DD-r²SCANH with spin-orbit coupling gives mercuric hexafluorosilicate (space group R-3) a calculated energy band gap of 8.30 eV.
HSE06 gives difluorochloronium tetrafluoroborate (space group Amm2) a calculated energy band gap of 5.24 eV.
HSE06+D3 gives δ-gallium(II) selenide (space group P63mc) a calculated energy band gap of 1.71 eV. In experiments on GaSe (P63mc), the band gap is 3.5 eV (film, 1 layer, 77 K, scanning tunnelling spectroscopy).
r²SCAN+U gives F3Li7O6V2 (space group Cmcm) a calculated energy band gap of 1.15 eV.
TASK gives barium dititanate (space group Cmcm) a calculated energy band gap of 2.91 eV. In the lab, BaTi2O5 (C2) shows an optical gap of 3.4 eV (roughly, at an unstated temperature, from the optical absorption edge, on a single crystal).
PBE0 gives Ge2O5Sr (space group P-1) a calculated energy band gap of 5.08 eV.
DD-r²SCANH with spin-orbit coupling predicts that BeS2Zn (space group I-42d) has a calculated energy band gap of 4.67 eV.
r2SCAN predicts that F17K3Pb5Th (space group Pm) has a calculated energy band gap of 4.73 eV.